{"formula": "hexagonal zirconium monoxide", "case": "under biaxial strain of +0.5% in the (0001) plane", "xc": "r²SCAN", "strain normal to the (0001) plane [%]": -0.346}
{"formula": "Sn2ZnO3", "sg": "P4mm", "xc": "TASK", "theoretical band gap [eV]": 2.16}
{"formula": "HP1-SiS2", "sg": "P21/c", "xc": "HSE06+D3", "shortest distance from Si to its first shell of neighbours [Å]": 2.121, "longest distance from Si to its first shell of neighbours [Å]": 2.132}
{"formula": "manganese(III) sulfide", "sg": "R-3c", "case": "pressure: 6 GPa", "xc": "GGA-PBEsol", "lattice constant a [Å]": 5.608, "lattice constant c [Å]": 15.09, "density [g/cm³]": 4.996, "mean distance to the nearest neighbour [Å]": 2.226, "shortest distance from S to its first shell of neighbours [Å]": 2.226, "longest distance from S to its first shell of neighbours [Å]": 2.273}
{"formula": "CO2-III", "sg": "Cmce", "case": "+2.4% uniaxial strain along [100]", "xc": "rev-vdW-DF2", "volume [Å³ per atom]": 14.5, "expt.": "unstrained CO2 (Pa-3): volume = 14.82 Å³/atom (150 K, diffraction)"}
{"formula": "Pt5Co2Fe", "sg": "Cmmm", "xc": "HSE", "density of states within about 0.2 eV of the Fermi level [states/eV per atom]": 0.330, "spin polarisation near the Fermi level [%]": -16.31, "largest spin moment on one atom [μB]": 3.652}
{"formula": "NbTaInC", "sg": "P-3m1", "xc": "r²SCAN", "formation energy [eV per atom]": -0.52}
{"formula": "C8O4Se2", "sg": "Pnnm", "xc": "r2SCAN+D4", "formation energy [eV per atom]": -0.05}
{"formula": "LiZrIrSi", "sg": "F-43m", "xc": "DFT-LDA", "formation energy [eV per atom]": -0.89}
{"formula": "Cr4W5", "sg": "I4/mmm", "xc": "r²SCAN", "formation energy [eV per atom]": 0.20}
{"formula": "InMnTa2", "sg": "P4/mmm", "case": "lattice fixed to that of Hf2MnIn", "xc": "r²SCAN", "density of states within about 0.2 eV of the Fermi level [states/eV per atom]": 1.049, "mean Fermi velocity [10⁵ m/s]": 2.661, "elastic constant C11 [GPa]": 124.9, "elastic constant C12 [GPa]": 35.88, "elastic constant C13 [GPa]": 134.1, "elastic constant C33 [GPa]": 80.87}
{"formula": "GaPu", "sg": "R-3m", "xc": "GGA-PBEsol", "remark": "not the ground state", "net magnetic moment [μB per atom]": 2.06}
{"formula": "Zn13Fe", "sg": "C2/m", "xc": "HSE", "formation energy [eV per atom]": 0.08}
{"formula": "Mn5SeTe4", "sg": "I-4m2", "xc": "PBEsol+DMFT", "remark": "not the ground state", "largest lasting moment of a d shell in the paramagnet [μB]": 4.829, "largest instantaneous moment of a d shell [μB]": 4.847}
{"formula": "In2Ge2O7", "sg": "P43212", "xc": "r²SCAN", "formation energy [eV per atom]": -1.81}
{"formula": "PtNb2Hf3", "sg": "Cmmm", "xc": "SevenNet-l3i5 (machine-learned potential)", "formation energy [eV per atom]": -0.34}